Simulation summary

DFT-PBE predicts that monoclinic As1 Au1 Ga1 P1 in Pm has a calculated band gap of 0.00 eV.

optB88-vdW predicts that cubic PbTiO3 in Pm-3m has a volume of 12.6 Å³/atom. In experiments on PbTiO3 (P4mm), the volume is 12.66 Å³/atom (90 K, diffraction).

DFT-PBEsol gives cubic O7 Sc2 Ti2 in Fd-3m a bulk modulus of 206 GPa.

DFT-r2SCAN gives monoclinic ordered Sn1.5Si1.5N4 in Pm (+1.2% isotropic strain within the (010) plane) (remark: doubtful) a hole mass (harmonic mean over directions) of 1.983 m_e.

PET-MAD-S 1.6 (machine-learned potential) predicts that zincblende lead(II) telluride in F-43m has a formation energy of -0.26 eV/atom. In the lab, PbTe (Fm-3m) shows a formation enthalpy of -70.6 kJ/mol (at 298 K).

DFT-PBE gives rhombohedral ordered PbSe0.25Te0.75 in R-3m (-1.5% [11-20] uniaxial strain) an energy relative to the unstrained cell of 1.158 meV/atom and a uniaxial stress, positive in tension of -0.714 GPa.

DFT-PBE predicts that ZnV2Se4 in Fd-3m has a volume of 21.5 Å³/atom.

DFT (LDA) gives beta-zirconium nitride chloride (-3% isotropic strain within the (0001) plane) a mean electron effective mass of 0.77 m_e.

DFT-PBEsol predicts that tetragonal Ba2 O6 Ta1 Ti1 in P4/mmm (-1% isotropic strain within the (110) plane) has a volume of 13.0 Å³/atom.

DFT-PBEsol predicts that hexagonal As1 Hg3 I1 Se4 in P63mc (under 1.5 GPa) has a calculated smallest direct gap of 1.187 eV.

LAK gives monoclinic As1 B3 O6 in C2 a mean electron effective mass of 1.15 m_e.

DFT-r2SCAN gives rhombohedral bismuth scandate in R3m (at the lattice parameters of BiRuO3) a calculated smallest direct gap of 3.573 eV.

DFT-r2SCAN predicts that tetragonal Hf1 S4 W1 in P-4m2 has a volume of 18.6 Å³/atom.

SevenNet-l3i5 (machine-learned potential) gives tetragonal Co1 Ni1 Pt2 in I-4m2 a lowest optical phonon at the zone centre (negative if imaginary) of 123.1 cm⁻¹.

DFT-PBE gives orthorhombic Ge6 Hf1 Mn2 Zr2 in Pmmn a lattice constant a of 5.365 Å, a lattice constant b of 7.940 Å and a lattice constant c of 8.789 Å.

DFT-PBE gives a sheet of ZrSSe (+2% biaxial strain in its plane) (remark: doubtful) an ionization energy of 6.11 eV.

DFT-PBEsol gives antiperovskite Ca3SnO a volume of 21.9 Å³/atom. Experimentally, Ca3SnO (Pm-3m) has a volume of 22.59 Å³/atom (diffraction).

r2SCAN+rVV10 predicts that Cu7GeSi in P3m1 (on the lattice of Co7GeSi) has a density of states within about 0.2 eV of the Fermi level of 0.220 states/eV per atom.

r2SCAN+D3(BJ) gives cubic O3 Rb1 W1 in Pm-3m a density of states within about 0.2 eV of the Fermi level of 0.206 states/eV per atom.

SevenNet-l3i5 (machine-learned potential) gives monoclinic Co2 Ge1 Ru2 Si3 in Pm a lowest optical phonon at the zone centre (negative if imaginary) of 110.9 cm⁻¹.

DFT-PBEsol gives rhombohedral Al1 In2 N5 Sc2 in R3m (+0.8% isotropic strain within the (0001) plane) a mean electron effective mass of 0.40 m_e.

DFT-PBEsol gives orthorhombic hafnia in Pca21 (+3% biaxial strain parallel to (001), zero out-of-plane strain) a hole mass (harmonic mean over directions) of 1.950 m_e, an energy relative to the unstrained cell of 29.54 meV/atom and a mean in-plane stress, positive in tension of 13.01 GPa.

DFT-PBE gives orthorhombic Ru3 Sb1 in Pmmn a volume of 15.6 Å³/atom.

DFT-r2SCAN gives CsCl-type cobalt aluminide a density of states within about 0.2 eV of the Fermi level of 0.355 states/eV per atom and a mean Fermi velocity of 3.293 10⁵ m/s.